Simulation summary

1. hcp In (P63/mmc): r²SCAN volume 26.5 Å³/atom; vs measured: In (I4/mmm): volume = 26.14 Å³/atom (diffraction)
2. NbRuCu4 (F-43m): HSE06 theoretical band gap 0.00 eV
3. Ag₂Al₇ (P3̄1m, trigonal): PET-OMat-S (machine-learned potential) elastic constant C44 25.37 GPa, Poisson's ratio (Hill average) 0.368, longitudinal speed of sound in a polycrystal 4.952 km/s, transverse speed of sound in a polycrystal 2.262 km/s, elastic Debye temperature 297.1 K
4. Cd4Zn4S5Se3 (P3m1): r²SCAN mean electron mass 0.15 m_e
5. chalcopyrite zinc tin arsenide, +1% biaxial strain in the (001) plane: HSE12s theoretical smallest direct gap 0.729 eV, energy relative to the unstrained cell 1.350 meV/atom, mean in-plane stress, positive in tension 0.930 GPa; vs measured: unstrained ZnSnAs2 (chalcopyrite, I-42d): band gap = 0.73 eV (300 K)
6. Sc₂AlN₃ (I4/mmm, tetragonal): HSE06 lattice constant a 3.111 Å, lattice constant c 12.99 Å, density 4.199 g/cm³, mean distance to the nearest neighbour 2.085 Å, shortest distance from Al to its first shell of neighbours 2.064 Å, longest distance from Al to its first shell of neighbours 2.199 Å
7. LaMn2Ge2N (Cmmm), -2% biaxial strain in the (001) plane: HSE03 density of states within about 0.4 eV of the Fermi level 0.418 states/eV per atom, largest spin moment on one atom 3.636 μB, energy relative to the unstrained cell 6.909 meV/atom, mean in-plane stress, positive in tension -3.257 GPa
8. CaTlO₆I (P312, trigonal): LDA (remark: doubtful: it includes the strain energy of another functional's geometry) energy of formation -1.51 eV/atom
9. Au2InZn3 (P-4m2): PBEsol Drude plasma energy (in the basal plane) 8.204 eV, Drude plasma energy (along c) 7.521 eV, resistivity times mean free path, ρλ (mean over directions) 9.314 10⁻¹⁶ Ω m², resistivity times mean free path, ρλ (in the basal plane) 8.918 10⁻¹⁶ Ω m², resistivity times mean free path, ρλ (along c) 10.22 10⁻¹⁶ Ω m², shear modulus (Hill average) 4.27 GPa
10. Hg₂Zn (P3̄m1, trigonal): PBEsol (remark: doubtful) mean Fermi velocity 11.98 10⁵ m/s
11. AuAlS₂ (C2/c, monoclinic): HSE06 theoretical band gap 1.55 eV
12. SnFe₃Ge₂ (P6/mmm, hexagonal), -1% uniaxial strain along [11-20]: PBEsol lowest optical phonon at the zone centre (negative if imaginary) 87.84 cm⁻¹
13. Sr₂Ni₂SiGe₅ (Amm2, orthorhombic): MACE-MPA-0 (machine-learned potential) volume 19.3 Å³/atom
14. InPd₂Cu (Fm3̄m, cubic): HSE06 density of states within about 0.2 eV of the Fermi level 0.325 states/eV per atom, mean Fermi velocity 10.03 10⁵ m/s
15. MgBe₂ZnSe₄ (P4̄2m, tetragonal): r²SCAN density 4.253 g/cm³, mean distance to the nearest neighbour 2.331 Å, lattice constant a 5.435 Å, lattice constant c 5.599 Å, mean distance from the Be site to its 4 nearest neighbours 2.280 Å
16. TiNbCAs (P-6m2): r²SCAN phonon-limited resistivity at 300 K 44.6 μΩ cm
17. Sc₄CuPd₃ (P4/mmm, tetragonal): LDA (remark: doubtful) density of states within about 0.2 eV of the Fermi level 0.650 states/eV per atom
18. SrBi₂O₄ (C2/m, monoclinic): HSE06 theoretical smallest direct gap 2.888 eV
19. Mg4Hg2TeS5 (P1): HSE06 mean distance from S to its 4 nearest neighbours 2.505 Å
20. SrPbCd₂O₂S₂ (P3m1, trigonal): r2SCAN+rVV10 energy of formation -1.47 eV/atom
21. CoIr₅Ni₃ (P31m, trigonal): PBEsol+SOC net moment 0.24 μB/atom
22. BiGaO₃ (R3c, rhombohedral): DD-RSH-CAM theoretical band gap 4.92 eV
23. LiZrRhSn (F-43m), -2.25% biaxial strain in the (001) plane: r²SCAN density 8.109 g/cm³, mean distance to the nearest neighbour 2.772 Å, shortest distance from Sn to its first shell of neighbours 2.772 Å, longest distance from Sn to its first shell of neighbours 2.772 Å, strain normal to the (001) plane 2.533 %
24. thortveitite (Sc2Si2O7) (C2/m): r²SCAN static permittivity 9.8
25. Mg6InAl (P4/mmm): PBEsol bulk modulus 44 GPa
26. SrSn₄Se₂S₃ (Immm, orthorhombic): PET-OMAD-S (machine-learned potential) (remark: without LO-TO splitting) top optical phonon 226 cm-1
27. Li₅InO₄ (P2/m, monoclinic): mBEEF mean electron mass 0.56 m_e
28. Pb₃SrO₄ (Cmmm, orthorhombic): HISS (remark: doubtful) hole mass (harmonic mean over directions) 0.154 m_e
29. TaVN2 (P31m): HSE06 energy of formation -1.18 eV/atom
30. L12 Ni₃Ge, -0.8% uniaxial strain along [111]: r²SCAN lattice constant a 3.528 Å, density 9.403 g/cm³, mean distance to the nearest neighbour 2.486 Å, shortest distance from Ge to its first shell of neighbours 2.486 Å, longest distance from Ge to its first shell of neighbours 2.503 Å, mean transverse strain 0.217 %; vs measured: unstrained Ni3Ge (ordered Cu3Au type, Pm-3m): a = 3.57 Å
31. YScIn₂N₄ (I4/mmm, tetragonal), at 4 GPa: rSCAN theoretical smallest direct gap 0.788 eV
32. CuSnAsTe (R3m, rhombohedral): PET-OMAD-S (machine-learned potential) elastic constant C44 17.38 GPa, Poisson's ratio (Hill average) 0.346, longitudinal speed of sound in a polycrystal 3.682 km/s, transverse speed of sound in a polycrystal 1.786 km/s, elastic Debye temperature 199.8 K